Computed values

At the LDA level, breithauptite (NiSb) (P6₃/mmc, no. 194) (+1% uniaxial strain along [0001]) shows a cell volume per atom of 16.4 Å^3/atom. In experiments on unstrained NiSb (P63/mmc), the volume is 17.22 Å³/atom (diffraction). At the rigid-ion Morse (force field) level, TiSnSr₂O₆ (Fm3̄m, no. 225) shows a cell volume per atom of 12.7 Å^3/atom. At the PBEsol+D3(BJ) level, SrCa₂P₂O₈ (R3̄m, no. 166) (+2.4% uniaxial strain along [0001]) shows a cell volume per atom of 11.5 Å^3/atom. At the GFN1-xTB (tight binding) level, hexagonal close-packed Pd (started as hcp) shows a cell volume per atom of 15.9 Å^3/atom. When Pd (Fm-3m) is measured, the volume is 14.75 Å³/atom (diffraction). According to PBEsol, Pd₇Ge₂Si₂ (P3m1, no. 156) has a cell volume per atom of 15.5 Å^3/atom. At the r2SCAN level, TlNiTi (P6̄2m, no. 189) (remark: doubtful) shows a cell volume per atom of 16.2 Å^3/atom. At the PBEsol level, Cu shows a cell volume per atom of 11.4 Å^3/atom. In the lab, it shows a volume of 11.81 Å³/atom (diffraction). At the SevenNet-l3i5+D3(BJ) (machine-learned potential) level, 3R-WS₂ shows a cell volume per atom of 17.3 Å^3/atom. Measurements on it find a volume of 17.74 Å³/atom (diffraction). At the rev-vdW-DF2 level, Ge₂SbGaTe₅ (P3m1, no. 156) (-0.75% biaxial strain in the (0001) plane) shows a cell volume per atom of 28.2 Å^3/atom. According to PBE, RuCo2PtSi8 (R3m) (-1% biaxial strain in the (0001) plane) has a cell volume per atom of 14.1 Å^3/atom. At the MACE-MPA-0 (machine-learned potential) level, VTa₄C₅ (C2/m, no. 12) shows a cell volume per atom of 10.8 Å^3/atom. According to r2SCAN, PbHfLaNaO₆ (F4̄3m, no. 216) has a cell volume per atom of 14.1 Å^3/atom. At the Stillinger-Weber (force field) level, HgCdSeTe (R3m, no. 160) (+0.5% uniaxial strain along [0001]) shows a cell volume per atom of 31.0 Å^3/atom. At the PBEsol level, Li₆CS (P6̄m2, no. 187) (remark: doubtful) shows a cell volume per atom of 12.2 Å^3/atom. According to PBE, Pt₄GeSi₃ (Pm, no. 6) (+0.8% uniaxial strain along [010]) has a cell volume per atom of 15.8 Å^3/atom. According to GFN1-xTB (tight binding), GeSiC₂ (P6̄m2, no. 187) (at 8 GPa) has a cell volume per atom of 13.7 Å^3/atom. According to PET-OMAD-S (machine-learned potential), Cd2SSe (P-4m2) has a cell volume per atom of 26.4 Å^3/atom. According to MACE-MPA-0 (machine-learned potential), Cd₅SeTe₄ (I4/mmm, no. 139) has a cell volume per atom of 28.0 Å^3/atom. According to r2SCAN, MoWN₂ (Pmm2, no. 25) (+1.5% uniaxial strain along [100]) has a cell volume per atom of 10.3 Å^3/atom. At the PBE level, Sc4InAl3N8 (C2/m) (+0.5% uniaxial strain along [100]) shows a cell volume per atom of 10.6 Å^3/atom. According to PET-MAD-S 1.6 (machine-learned potential), AlGa₂N₃ (P6₃mc, no. 186) has a cell volume per atom of 11.1 Å^3/atom. At the GFN1-xTB (tight binding) level, 4H-SiC shows a cell volume per atom of 11.3 Å^3/atom. In the lab, SiC (24-layer polytype, R3m) shows a volume of 10.37 Å³/atom (diffraction). At the PBEsol level, rutile VO₂ (P4₂/mnm, no. 136) shows a cell volume per atom of 9.6 Å^3/atom. As measured, VO2 (P42/mnm) has a volume of 9.77 Å³/atom (diffraction). At the PET-OMat-S (machine-learned potential) level, Al₂Ta (Cmmm, no. 65) shows a cell volume per atom of 16.2 Å^3/atom. At the PBE level, Ti (Fm-3m) shows a cell volume per atom of 17.3 Å^3/atom. In experiments on Ti (P63/mmc), the volume is 17.64 Å³/atom (diffraction). According to PBEsol, Ga2Al2PAs3 (Cm) (-2% uniaxial strain along [100]) has a cell volume per atom of 21.9 Å^3/atom. At the PBEsol level, HfZr2Ti3N6 (C2/m) (-1.5% biaxial strain in the (001) plane) shows a cell volume per atom of 10.4 Å^3/atom. According to GFN1-xTB (tight binding), willemite-II Si₃N₄ (at 3 GPa) has a cell volume per atom of 10.3 Å^3/atom. In the lab, Si3N4 (P63/m) at ambient pressure shows a volume of 10.39 Å³/atom (200 K, diffraction). According to PBE, Al₂VBiO₆ (R3, no. 146) has a cell volume per atom of 10.6 Å^3/atom. According to PBEsol, Al₃BP₂As₂ (Pmm2, no. 25) has a cell volume per atom of 19.2 Å^3/atom. According to r2SCAN, Nb₂CN (Imm2, no. 44) has a cell volume per atom of 11.4 Å^3/atom. According to PBE+U, Cs2RbNi3F9 (P63/mmc) has a cell volume per atom of 15.5 Å^3/atom.